Ca2BrCl3 in C2 by r2SCAN+rVV10 → cell volume per atom 27.2 Å3/atom
rhombohedral KNbO3 in R3m by r2SCANh → cell volume per atom 12.9 Å3/atom; vs experiment: KNbO3 (P4mm): volume = 12.98 Å³/atom (diffraction)